First-principles data

r2SCAN+D3(BJ)-ATM gives scandium orthoaluminate (R-3) a volume of 10 Å³/atom. Measurements on ScAlO3 (Pnma) find a volume of 9.30 Å³/atom (293 K, diffraction).
HSE gives RbCsAg3AuSb2 (Cm) a mean electron effective mass of 0.31 m_e.